With GGA-PBEsol, we obtain for trigonal CZr2 (P-31m) a volume of 16.5 Å³/atom.
With PET-MAD-S 1.6 (machine-learned potential), we obtain for trigonal BeSe2Zn (P3m1) (-1.5% uniaxial strain along [0001]) a volume of 19.8 Å³/atom.
Calculations on trigonal Cl6GeRbSc (P312) (-1.5% biaxial strain in the (10-10) plane) with r²SCAN+rVV10 yield an energy relative to the unstrained cell of 0.632 meV/atom and a mean in-plane stress, positive in tension of -0.227 GPa.
Calculations on rhombohedral AlCuMo3Nb3 (R3) with MACE-MPA-0 (machine-learned potential) yield an energy of formation of -0.10 eV/atom.
With GGA-PBEsol, we obtain for SrYIr4 (F-43m) a lowest optical phonon at the zone centre (negative if imaginary) of 69.44 cm⁻¹.
With GGA-PBEsol, we obtain for V2Al (I4/mmm) an elastic constant C13 of 102.1 GPa, an elastic constant C33 of 245.9 GPa, an elastic constant C44 of 123.2 GPa, a Poisson's ratio (Hill average) of 0.247, a longitudinal speed of sound in a polycrystal of 7.489 km/s and a transverse speed of sound in a polycrystal of 4.343 km/s.
Calculations on monoclinic Al5CuPt2 (Pm) (on the lattice of Ni2CuAl5) with GGA-PBEsol yield an electron-phonon coupling constant λ of 0.362 and an electrons' mean free path at 300 K of 9.871 nm.
Calculations on monoclinic AlO6ScY2 (C2/m) with SG4 yield a lowest optical phonon at the zone centre (negative if imaginary) of 39.66 cm⁻¹.
Calculations on monoclinic Ga2S2Se2Zn (C2) with DFT-LDA yield a hole mass (harmonic mean over directions) of 0.311 m_e, a highest zone-centre vibration of the computed cell of 357.2 cm⁻¹ and an energy of mixing from ZnGa2Se4 and ZnGa2S4 in the I-42m structure of 3.380 meV/atom.
With MACE-MPA-0 (machine-learned potential), we obtain for cubic Nb2TaZr (Fm-3m) a lowest optical phonon at the zone centre (negative if imaginary) of 64.40 cm⁻¹.
Calculations on AlRhF6 (R-3) with r²SCAN yield a lowest optical phonon at the zone centre (negative if imaginary) of 170.8 cm⁻¹, a mean electronic relative permittivity of 2.688, a long-wavelength refractive index (mean over directions) of 1.639 and a birefringence (extraordinary less ordinary index) of 0.036.
With HSE, we obtain for AgAlSe2 (R-3m) a computed smallest direct gap of 2.244 eV. In experiments on AgAlSe2 (I-42d), the band gap is 2.55 eV.
Calculations on monoclinic MoNbS6V (Cm) (-1% biaxial strain in the (001) plane) with HSE06+D3(BJ) yield a volume of 16.4 Å³/atom.
Calculations on tetragonal MnPd (P4/mmm) with MACE-MPA-0 (machine-learned potential) (remark: doubtful: it relaxed to a cell whose proportions differ from the given one's by over 8%) yield a volume of 15.2 Å³/atom. Experiment gives MnPd (P4/mmm) a volume of 14.84 Å³/atom (diffraction).
With r²SCAN, we obtain for rhombohedral As4BGa4Sb (R3m) a lattice constant a of 3.964 Å, a lattice constant c of 48.79 Å, a density of 5.336 g/cm³ and a mean distance to the nearest neighbour of 2.365 Å.
Calculations on monoclinic AlCa3Ga2NbO14Si2 (C2) (+1% uniaxial strain along [100], other dimensions held) with r²SCAN+D3(BJ)-ATM yield a mean electronic relative permittivity of 3.281 and a long-wavelength refractive index (mean over directions) of 1.811.
With PBEsol+D3, we obtain for orthorhombic AlGa2N2P (Imm2) (remark: doubtful: the gap is so narrow that the bands may be crossed or inverted) a computed band gap of 0.14 eV.
Calculations on trigonal GeSiSn (P-3m1) with GFN1-xTB (tight binding) yield a lowest optical phonon at the zone centre (negative if imaginary) of 33.59 cm⁻¹.
With r²SCAN+D4, we obtain for rhombohedral F6Li8S (R-3) (remark: doubtful) a hole mass (harmonic mean over directions) of 6.316 m_e.
With r²SCAN, we obtain for Mg4Mn4Si3Ge (I4mm) (+1% uniaxial strain along [110]) (remark: not the ground state; doubtful: the cells may be in different spin or electronic states, so their differences needn't come from the stated change) a lattice constant a of 5.546 Å, a lattice constant c of 12.89 Å, a density of 3.970 g/cm³, a mean distance to the nearest neighbour of 2.559 Å, a shortest distance from Mg to its first shell of neighbours of 2.715 Å and a longest distance from Mg to its first shell of neighbours of 2.958 Å.
With r²SCAN-L, we obtain for tetragonal BeLiO4V (I-4) a mean electron mass of 4.38 m_e.
With r²SCAN+rVV10, we obtain for rhombohedral AlBi2N5Sc2 (R3m) a density of states within about 0.2 eV of the Fermi level of 0.139 states/eV per atom.
Calculations on tetragonal NiPdSc2 (P4/mmm) with HISS yield a mean Fermi velocity of 7.930 10⁵ m/s.
Calculations on rhombohedral Ge3S2Se3Sn2 (R3m) (at 0.5 GPa) with HSE yield a volume of 23.8 Å³/atom.
Calculations on Fe2Ga3 (P-3m1) with MS-PBEl yield a density of states within about 0.2 eV of the Fermi level of 0.428 states/eV per atom, a spin polarisation near the Fermi level of -36.23 % and a largest spin moment on one atom of 2.227 μB.
Calculations on MgScHf (P3m1) with PET-MAD-S 1.6 (machine-learned potential) yield a bulk modulus of 55 GPa.
Calculations on rhombohedral Be3Mg2S2Se3 (R3m) with PET-OMAD-S (machine-learned potential) yield a volume of 19.1 Å³/atom.
With PET-MAD-S 1.6 (machine-learned potential), we obtain for Hf4RhPd (P4/mmm) a bulk modulus of 126 GPa.
With r²SCAN, we obtain for GaB4As3Sb2 (R3m) a density of 5.359 g/cm³, a mean distance to the nearest neighbour of 2.157 Å, a lattice constant a of 3.413 Å, a lattice constant c of 53.55 Å and a mean distance from the B site to its 4 nearest neighbours of 2.126 Å.
With r²SCAN, we obtain for monoclinic RaS2 (C2/c) (-1.6% biaxial strain in the (001) plane) a lowest optical phonon at the zone centre (negative if imaginary) of 50.27 cm⁻¹.
With GGA-PBEsol, we obtain for tetragonal Br5ClCs2Rh (I4mm) a density of 4.692 g/cm³, a mean distance to the nearest neighbour of 2.697 Å, a lattice constant a of 7.264 Å, a lattice constant c of 10.78 Å and a mean distance from the Rh site to its 6 nearest neighbours of 2.443 Å.
With LAK, we obtain for trigonal As2Au2Y (P-3m1) an energy of formation of -0.55 eV/atom.